compound  symmetry  system  functional  remark  result  lab value
α-dysprosium sesquisulfide  -  -  LAK  -  ΔHf -2.3 eV/atom  -
LaNi  Cmcm  -  MS2  -  a-axis length 3.805 Å; cell length b 10.727 Å; c 4.312 Å  a = 3.907, b = 10.81, c = 4.396 Å (on the paper's own axes)
zirconium tungstate  P2_13  -  LDA  -  volume 17 Å^3/atom  volume 17.44 Å³/atom (diffraction)
double perovskite Sr2InNbO6  P2_1/c  -  PBEsol  -  volume 13 Å^3/atom  volume 13.35 Å³/atom (diffraction)
spinel zinc thiochromite  Fd-3m  -  r2SCAN, with HSE06's ε∞  the highest polar mode's  TO phonon wavenumber at the Brillouin zone centre 371 cm^-1  -
A15 Zr3Au  -  -  HSE06  -  ΔHf -0.3 eV/atom  -
cyanospinel potassium mercuricyanide  -  -  HSE06, corrected for spin-orbit coupling  -  theoretical minimum direct energy gap 7.53 eV  -
dicobalt silicide  Pnma  -  BEEF-vdW  -  a-axis length 4.912 Å; cell length b 3.731 Å; c 7.045 Å  a = 4.918, b = 3.738, c = 7.109 Å (diffraction, on the paper's own axes)
KSi2P3  C2/c  -  r2SCANh  -  theoretical minimum direct energy gap 1.81 eV  -
ZrSi2  Cmcm  -  HSE06+D3  -  a-axis length 3.638 Å; cell length b 14.427 Å; c 3.608 Å  a = 3.698, b = 14.761, c = 3.665 Å (X-ray powder diffraction, on the paper's own axes)
C14 ScMn2  P63/mmc  -  r2SCANh  -  volume 18 Å^3/atom  -
B20 manganese silicide  P2_13  -  BEEF-vdW  -  ΔHf -0.4 eV/atom  formation enthalpy -14.48 kcal/mol (298 K)
manganese tungsten oxide  P2/c  -  BEEF-vdW  in its own antiferromagnetic order  magnetic moment per atom 0.0 μB/atom  -
Re2O7  P212121  -  vdW-DF2  -  ΔHf -1.9 eV/atom  formation enthalpy -296.7 kcal/mol (298 K, recommended mean of two measurements)
alpha-dibismuth trimolybdenum dodecaoxide  -  -  B3LYP  -  a-axis length 7.819 Å; cell length b 11.812 Å; c 12.199 Å; unit-cell angle β 113.38 °  -
B1 lead monotelluride  -  -  r2SCAN+D4  -  highest zone-centre mode frequency (LO/TO splitting included) 117 cm^-1; longitudinal-optical (LO) phonon frequency at the Brillouin zone center 117 cm^-1  zone-centre LO phonon 110 cm⁻¹
RbCuZrS3  Cmcm  based on the r2SCAN crystal structure  DD-r2SCANH with spin-orbit coupling  -  theoretical electronic band gap 1.7 eV  band gap 1.44 eV (diffuse reflectance)
NbI5  P-1  -  HSE06  -  theoretical electronic band gap 1.7 eV  NbI5 (phase not stated): band gap 1.0 eV
zinc telluride  F-43m  -  r2SCAN  -  cohesion energy 2.44 eV/atom  cohesive energy 2.4 eV per atom
antifluorite disodium telluride  -  -  r2SCAN  -  volume 32 Å^3/atom  volume 32.42 Å³/atom (diffraction)
zircon-type scandium(III) phosphate  I4_1/amd  -  BLYP  the highest polar mode's  TO phonon wavenumber at the Brillouin zone centre 999 cm^-1  -
K3Cr2P3S12  P2_1/c  -  HSE06+D3  it relaxed far from the starting structure  a-axis length 9.530 Å; cell length b 11.683 Å; c 19.105 Å; unit-cell angle β 113.39 °  -
Ba2Cu3O4Cl2  I4/mmm  -  PBEsol  -  a-axis length 5.467 Å; c 13.934 Å  a = 5.517, c = 13.808 Å (diffraction)
cubic Laves phase LaRu2  -  -  HSEsol  -  ΔHf -0.1 eV/atom  -
marcasite-type ruthenium diphosphide  -  based on the r2SCAN crystal structure  G0W0 from r2SCAN, plus r2SCAN's shift by spin-orbit coupling  -  theoretical electronic band gap 1.0 eV  band gap 1.0 eV (powder, 300 K, handbook value)
zirconium silicon sulfide  P4/nmm  -  PET-MAD, Reuss's bound at 300 K, on a structure that the potential relaxed and DFT didn't  -  compression modulus 117 GPa  bulk modulus 141 GPa (tetragonal PbFCl-type, high-pressure synchrotron XRD)
C15 GdRh2  -  -  PBEsol  -  spin magnetic moment of Gd 6.98 μB  -
Y-124 (Y124)  -  -  vdW-DF3-opt2  -  compression modulus 118 GPa  bulk modulus 118 GPa (powder, neutron diffraction)
stannite-type CZGeSe  -  -  r2SCAN+D3  -  a-axis length 5.545 Å; c 11.129 Å  a = 5.606 Å (reported as stannite, Cu/Zn disorder likely, X-ray diffraction)
ZnIn2Te4  I-4  -  PBE  -  volume 35 Å^3/atom  -
rock-salt NaBr  Fm-3m  -  r2SCAN+rVV10  -  static dielectric constant 6  static permittivity 6.34 (NaCl structure, 283 K, at 1 MHz)
monazite-type europium orthophosphate  -  -  PBE0  -  theoretical minimum direct energy gap 3.78 eV  -